anatase titanium dioxide [I4_1/amd], under +3% shear between [100] and [001] by GFN1-xTB (tight binding) => calculated direct gap E_g,dir 1.797 eV [experiment: unstrained TiO2 (anatase, I41/amd): smallest direct gap = 3.5 eV]
ordered Cs2RbP0.5As0.5 [P-6m2] by PET-OMAD-S (machine-learned potential) => arithmetic mean of the Voigt and Reuss shear moduli 5.17 GPa, VRH Young's modulus 13.41 GPa, second-order elastic constant C11 18.16 GPa, second-order elastic constant C12 10.35 GPa, second-order elastic constant C13 4.45 GPa, second-order elastic constant C33 23.88 GPa
RhNiSb [P4/nmm] by DFT-PBEsol => second-order elastic constant C33 291.1 GPa, second-order elastic constant C44 35.45 GPa, unscreened plasma energy averaged over polarisation directions 3.247 eV, ω_p (basal plane) 3.429 eV, unscreened plasma frequency along c 2.848 eV, orientationally averaged ρλ figure of merit 30.85 10⁻¹⁶ Ω m²
BaAg2SiS4 [I-42m] by DFT-HSE06 => mass density 4.545 g/cm³, mean nearest-neighbour (NN) spacing 2.390 Å, cell length a 6.763 Å, cell length c 8.138 Å, avg. NN distance (S) 2.128 Å [experiment: a = 6.751, c = 7.996 Å (powder X-ray diffraction)]
La3TlIn [Imm2] by rev-vdW-DF2 => electronic density of states near the Fermi level (within about 0.4 eV) 1.087 states/eV per atom, La3In2–La3Tl2 mixing energy (Immm endmembers as reference) 0.599 meV atom⁻¹
CaInGaTe2S2 [P1] by DFT-r2SCAN => volume per atom 30.2 Å³/atom
HfTa2 [P6/mmm] by r2SCAN+SOC => electronic density of states near the Fermi level (within about 0.2 eV) 1.052 states/eV per atom, average Fermi velocity 3.660 10⁵ m/s
Zr4NiPd [P4/mmm] by DFT-r2SCAN => mass density 7.614 g/cm³, mean nearest-neighbour (NN) spacing 2.848 Å, cell length a 3.274 Å, cell length c 10.79 Å, average of the 8 shortest interatomic distances from the Ni site 2.801 Å
PtIr [Pmmn] by WC => electronic density of states near the Fermi level (within about 0.2 eV) 1.124 states/eV per atom, average Fermi velocity 4.014 10⁵ m/s
Cd2MgSe2Te [P3m1] by PET-MAD-S 1.6 (machine-learned potential) => volume per atom 30.3 Å³/atom
ordered Mg0.8Zn0.2S0.6Se0.4 [R3m], under biaxial strain of +1% in the (0001) plane, other dimensions fixed by SCAN0 => calculated direct gap E_g,dir 4.195 eV
La2Sb [P4/nmm] by vdW-DF-cx => calculated E_g 0.00 eV [experiment: La2Sb (I4/mmm): band gap = 0 eV (a metal, no gap)]
ordered MgZr0.5Ti1.5O5 [Cm] by DFT-r2SCAN => maximum zone-centre phonon frequency ω_max of the modelled cell 776.7 cm^-1, MgTi2O5–MgZr2O5 mixing energy (Cmcm endmembers as reference) 16.54 meV atom⁻¹
ordered Ba0.5Ca0.5Au2Si2 [Cmmm] by SevenNet-0 (machine-learned potential) => transverse wave speed c_T in a polycrystalline solid 1.419 km s⁻¹, Debye temperature from elastic constants 174.3 K
Li5CdCu4 [Cmmm] by DFT-HSE06 => volume per atom 14.8 Å³/atom
ordered Ga0.75Al0.25P0.5As0.5 [R3m], (11-20) biaxial strain, ε = +3% by DFT-r2SCAN => cell length a 4.010 Å, cell length c 39.70 Å, mass density 4.127 g/cm³, mean nearest-neighbour (NN) spacing 2.426 Å, shortest Al–neighbor distance in the first coordination shell 2.423 Å, d_max from Al to its first coordination shell 2.476 Å